| formula | space group | system | functional | calculated band-gap energy [eV] | expt. |
|---|---|---|---|---|---|
| monoclinic Sr₂H₄SeS₃ | No. 8 | - | r²SCAN+D3(BJ) | 3.65 | - |
| cubic Al₂RuPt | No. 225 | constrained to the PtNiAl₂ lattice | GAM | 0.00 | - |
| orthorhombic ZrK₂O₃ | No. 65 | - | hybrid DFT (HSE06) | 3.81 | - |
| tetragonal In₂La₄O | No. 139 | - | hybrid DFT (HSE06) | 0.00 | - |
| trigonal Ge₃S₄Se₂ | No. 156 | - | HSE06+D3(BJ) | 0.68 | - |
| cubic Pt₄CdSc | No. 216 | - | DFT (r2SCAN) | 0.00 | - |
| trigonal Cd₂BeS₃ | No. 164 | - | r²SCAN+D3(BJ)-ATM | 0.80 | - |
| orthorhombic MoP₂ | No. 36 | under uniaxial strain of -0.5% in the [100] direction | r²SCAN-L | 0.00 | unstrained MoP2 (orthorhombic Cmc21): band gap 0 eV (metallic, no gap) |